First-principles data

| Compound | Symmetry | System | Theory | Remark | Result | expt. |
|---|---|---|---|---|---|---|
| monoclinic MnLi2O2F | Cc, No. 9 | (001) biaxial strain, ε = +2% | DFT-PBEsol | - | volume 9.0 Å^3/atom | - |
| Cu2SnS3 | Cc | +0.8% biaxial strain in the (100) plane | MACE-MPA-0 (machine-learned potential) | - | total energy per atom referenced to zero strain 0.973 meV atom⁻¹; average of the two in-plane principal stresses (tension taken as positive) 0.947 GPa | - |
| rhombohedral PbCdSe2 | R-3m, No. 166 | - | MACE-MPA-0 (machine-learned potential) | - | Hill-averaged shear modulus G_H 19.51 GPa; modulus of elasticity (Hill average) 51.71 GPa; C11 74.41 GPa; C12 38.59 GPa; C13 36.46 GPa; C33 72.59 GPa | - |
| hexagonal AuScC | P6_3mc, No. 186 | - | PET-MAD-S 1.6 (machine-learned potential) | - | lowest optical phonon frequency at Γ (imaginary shown as negative) -570.5 cm⁻¹ | - |
| hexagonal ReMoS4 | P-6m2, No. 187 | - | LDA (VWN) | - | total magnetic moment per atom 0.00 μB per atom | - |
| rhombohedral ordered NiGe0.25Si0.75 | R3, No. 146 | (0001) biaxial strain, ε = +1.2% | DFT-r2SCAN | - | volume 11.7 Å^3/atom | - |
| cubic Ag3Fe | Pm-3m, No. 221 | keeping the AlAg3 lattice | r²SCAN+rVV10 | - | total magnetic moment per atom 0.78 μB per atom | - |
| trigonal Ga2NP | P3m1, No. 156 | - | DFT (LDA) | - | lowest optical phonon frequency at Γ (imaginary shown as negative) 89.71 cm⁻¹ | - |
| BiSbSe3 | - | isolated sheet, +1% equibiaxial in-plane strain | DFT (LDA) | - | total energy per atom referenced to zero strain 1.677 meV atom⁻¹; mean in-plane stress (σ_xx + σ_yy)/2 (negative in compression) 0.938 N/m | - |
| trigonal Al3P2As | P3m1, No. 156 | - | DFT-r2SCAN | doubtful: it includes the strain energy of another functional's geometry | ΔE_f -0.71 eV/atom | - |
| hexagonal Ru3LaSi2 | P6/mmm, No. 191 | - | PET-MAD-S 1.6 (machine-learned potential) | - | volume 16.7 Å^3/atom | Ru3LaSi2 (P63/m): volume 16.55 Å³/atom (diffraction) |
| monoclinic TaScAs2I2 | Pm, No. 6 | 1 GPa | DFT-PBE | - | calculated band gap 0.40 eV | - |
| AlB3N4 | R3m | at 3 GPa | DFT-PBE | - | volume 7.0 Å^3/atom | - |
| monoclinic ordered AlTe0.375Se0.375S0.25 | Pm, No. 6 | - | PET-MAD-S 1.6+D3(BJ) (machine-learned potential) | - | K_0 27 GPa | - |
| Cs3ClBr2 | P-6m2 | - | DFT (LDA) | - | lowest optical phonon frequency at Γ (imaginary shown as negative) 38.77 cm⁻¹ | - |
| tetragonal ordered Ta0.5Nb0.5Ru | P4/mmm, No. 123 | - | PET-OMAD-S (machine-learned potential) | - | lowest optical phonon frequency at Γ (imaginary shown as negative) 111.7 cm⁻¹ | - |
| VCr2 | P-3m1 | - | RPBE | - | N(E_F) 1.045 states/eV per atom; ⟨v_F⟩ 3.652 10⁵ m/s | - |
| LiLaCdSb2 | Pmmm | at 5 GPa | DFT-PBEsol | - | volume 23.3 Å^3/atom | - |
| Cd6S3SeTe2 | P3m1 | - | AM05 | doubtful: it includes the strain energy of another functional's geometry | ΔE_f -0.47 eV/atom | - |
| monoclinic ordered VGe0.25Si1.75 | C2, No. 5 | - | PET-OMat-S (machine-learned potential) | - | Hill-averaged shear modulus G_H 126.5 GPa; modulus of elasticity (Hill average) 302.9 GPa | - |
| trigonal Au3CsSbCl | P3m1, No. 156 | - | HSE06@PBE | - | calculated smallest direct gap 1.300 eV | - |
| orthorhombic SnHfSi2O8 | Immm, No. 71 | - | DFT-PBEsol | - | directionally averaged hole effective mass (harmonic mean) 1.543 mₑ; Hill-averaged shear modulus G_H 131.3 GPa; modulus of elasticity (Hill average) 335.0 GPa; isotropic Poisson ratio (VRH) 0.276; polycrystalline longitudinal sound velocity 7.992 km s⁻¹ | - |
| orthorhombic Sn3TiS8 | Cmmm, No. 65 | 1.5 GPa | PET-OMat-S (machine-learned potential) | - | volume 21.8 Å^3/atom | - |
| TaNb5N6 | Cm | - | DFT-r2SCAN | - | volume 10.9 Å^3/atom | - |